Crystal	Space group	System	Theory	Remark	Result	measured
monoclinic Sn6SiC5	Cm, No. 8	-	DFT-LDA	doubtful: it includes the strain energy of another functional's geometry	ΔHf 0.92 eV/atom	-
chalcopyrite CuAlSe2	-	(001) plane strained biaxially by -1.5%	GGA-PBEsol	without LO-TO splitting	highest-frequency Γ mode without LO–TO splitting 370 cm⁻¹	-
rhombohedral Sb	R-3m	+0.75% uniaxial strain along [0001]	GGA-PBE	doubtful: the k-mesh, or the interpolation on it, may be too coarse	DOS near EF (about ±0.2 eV) 0.067 states/eV per atom	-
tetragonal HfSi5N8	I-4, No. 82	-	GGA-PBE	-	volume 10.7 Å^3/atom	-
rhombohedral Sb2SeTe2	R3m, No. 160	under uniaxial strain of -0.5% in the [1-100] direction	r2SCAN+D3(BJ)	-	computed smallest direct gap 0.255 eV	unstrained Sb2SeTe2 (alloy, R-3m): band gap 0.24 eV (300 K, infrared transmission)
monoclinic GaAl2N3	Cm, No. 8	under uniaxial strain of -2.4% in the [100] direction	GGA-PBE	-	harmonic average of the effective mass of holes over crystal directions 0.630 m0; total energy per atom referenced to zero strain 5.867 meV atom⁻¹; applied uniaxial stress (σ > 0 for tension) -7.013 GPa	-
Cr2CoGa	Fm-3m	-	WC	-	magnetic moment per atom 1.40 μ_B/atom	-
rhombohedral LiAlPBr	R3m, No. 160	-	GGA-PBEsol	-	DOS near EF (about ±0.2 eV) 0.361 states/eV per atom; mean Fermi velocity ⟨vF⟩ 2.299 10⁵ m/s	-